Calculated properties

Rb2MgGeTe4 (space group No. 121); MACE-MPA-0 (machine-learned potential); atomic volume 37.8 Å³ per atom
Cr3Si-type Nb3Rh, +0.75% (001) biaxial strain; DFT (PBEsol); atomic volume 16.8 Å³ per atom [expt.: unstrained Nb3Rh (Pm-3n): volume = 16.73 Å³/atom (diffraction)]